First-principles data

At the r²SCAN level, marcasite-type ruthenium diantimonide (Pnnm) shows a calculated Eg of 0.1 eV. As measured, it has a band gap of 0.29 eV (marcasite, single crystal, electrical resistivity).

According to HSEsol, Mg3Mo2O9 (magnesium molybdenum oxide) (Pnma) has a total magnetic moment per atom of 0.0 Bohr magnetons per atom.

According to r2SCAN+U, FeOF (Pnma) has a Wulff-averaged surface energy of 0.75 J/m², a dominant facet family's share of the equilibrium crystal shape (ECS) area of 43 %, a degree of flatness of the equilibrium particle shape of 1.91, an elongation of the Wulff shape of 1.12, a degree of sphericity of the equilibrium crystal habit of 0.85 and a formation energy of a 5 nm nanoparticle of -2.021 eV atom⁻¹.

According to r2SCAN+rVV10, the (001) surface of Tl3NbS4 (Pnma) has a specific surface energy of 0.3 J/m².